Computed values

Measurements on Cd4GeSe6 (Cc) find a volume of 26.27 Å³/atom (293 K, diffraction). Within r²SCAN+rVV10, Cd4GeSe6 (Cc) is found to have a cell volume per atom of 26.4 A^3/atom.
RbHS3 (P21) was studied in r²SCAN+rVV10 shifted to the HSE06 gap, where its long-wavelength index of refraction equals 2.01, its ε_inf equals 4.03, its index of refraction n for 589 nm light equals 2.10, its long-wavelength Δn equals 0.261, its optical birefringence at 589 nm equals 0.325 and its Abbe no. equals 13.